First-principles data

1. CaTa2O6 (No. 136), +0.8% biaxial strain in the (100) plane: CHGNet 0.3.0 (machine-learned potential) energy relative to the unstrained cell 1.041 meV/atom, mean in-plane stress, positive in tension 1.614 GPa
2. CaCuS2 (P4/mmm): SevenNet-0 (machine-learned potential) formation energy -0.96 eV per atom
3. FePd (No. 194), +2% biaxial strain in the (0001) plane: PBEsol density of states within about 0.2 eV of the Fermi level 0.832 states/eV per atom, mean Fermi velocity 3.481 10⁵ m/s, spin polarisation near the Fermi level -64.65 %, largest spin moment on one atom 2.891 μB, mean in-plane stress, positive in tension 6.695 GPa [expt.: unstrained FePd (CuAu type, P4/mmm): ordered moment = 2.9 μB (for Fe, ordered state)]
4. La2ZnSnO6 (No. 123): MACE-MPA-0 (machine-learned potential) volume 13.2 Å³ per atom
5. Pb5SSeTe3 (No. 107): LDA volume 29.7 Å³ per atom
6. SrPbTe2 (No. 166): PBE calculated smallest direct gap 1.559 eV
7. Lu2ScIn9 (No. 164), -2.4% biaxial strain in the (11-20) plane: PBE strain normal to the (11-20) plane 2.514 %
8. HfGeO4 (No. 11): PBE (remark: doubtful) hole mass (harmonic mean over directions) 3.106 m_e
9. beta-quartz GeO2: mBJ (remark: doubtful) hole mass (harmonic mean over directions) 4.767 m_e
10. Ge2Si3C3Sn2 (R3m), +2% biaxial strain in the (0001) plane: r2SCAN+rVV10 (remark: doubtful: the k-mesh, or the interpolation on it, may be too coarse) density of states within about 0.2 eV of the Fermi level 0.073 states/eV per atom
11. NbP (No. 109), -3% biaxial strain in the (110) plane: PBE volume 15.2 Å³ per atom
12. Li2NiIn (No. 216), -2.4% biaxial strain in the (111) plane: r2SCAN density of states within about 0.2 eV of the Fermi level 0.426 states/eV per atom, mean Fermi velocity 7.316 10⁵ m/s
13. Ni2PbSnO7 (Ima2): PBE+U volume 11.6 Å³ per atom
14. Cs2Ni3P2I2 (No. 42), at 2 GPa: PBE calculated band gap 1.13 eV
15. MnTe (P63/mmc): PBEsol largest spin moment on one atom 3.573 μB [expt.: ordered moment = 4.62 μB (for Mn, at 2 K, by neutron diffraction, on a single crystal)]
16. Mg4Ta2S9 (No. 165): PBEsol (remark: without LO-TO splitting) highest zone-center phonon frequency 414 cm⁻¹
17. CsMnCl3 (No. 166), -1.5% uniaxial strain along [1-100]: PBEsol (remark: not the ground state) net magnetic moment 1.00 μB per atom
18. AlTaO4 (No. 36): PBE+U (remark: doubtful) mean electron effective mass 2.25 electron masses
19. tausonite (SrTiO3), +3% biaxial strain in the (001) plane, other dimensions held: PBE calculated smallest direct gap 2.119 eV [expt.: unstrained SrTiO3 (perovskite, Pm-3m): smallest direct gap = 3.75 eV (ellipsometry)]
20. K2Na3F5 (No. 139): PBE calculated band gap 5.94 eV
21. ZrSnCl6 (No. 162): r2SCAN calculated smallest direct gap 2.711 eV
22. KFeSe2 (No. 15), -3% biaxial strain in the (001) plane: PBE (remark: not the ground state) volume 26.5 Å³ per atom
23. NaMg4LaSb4 (No. 10): PBEsol mean electron effective mass 0.31 electron masses
24. CdFeSi2O6 (No. 15): PBE+U lattice constant a 10.05 Å, lattice constant b 9.290 Å, lattice constant c 5.429 Å, β of the conventional cell 108.7 °
25. Ge2Ga2Te5 (No. 164): r2SCAN (remark: doubtful) density of states within about 0.2 eV of the Fermi level 0.314 states/eV per atom
26. TiSiC2 (P3m1), at 6 GPa: GLLB-SC mean electron effective mass 1.01 electron masses
27. MnNi3 (No. 123): PBE (remark: doubtful) density of states within about 0.4 eV of the Fermi level 1.381 states/eV per atom
28. HfWTi2O8 (No. 47), +2.4% biaxial strain in the (001) plane, other dimensions held: PBEsol (remark: doubtful) density of states within about 0.4 eV of the Fermi level 0.448 states/eV per atom, spin polarisation near the Fermi level 32.72 %, largest spin moment on one atom 0.438 μB
29. KNbO3 (P4mm), -1.5% uniaxial strain along [110]: WC volume 12.8 Å³ per atom [expt.: unstrained KNbO3 (P4mm): volume = 12.98 Å³/atom (diffraction)]
30. MnFeCo3Ni3 (No. 115): PET-OMat-S (machine-learned potential) formation energy -0.04 eV per atom
31. CuAlCl4 (No. 10): LDA mean electron effective mass 0.43 electron masses
32. CSn2N4 (Pm): PET-OMat-S (machine-learned potential) formation energy 0.68 eV per atom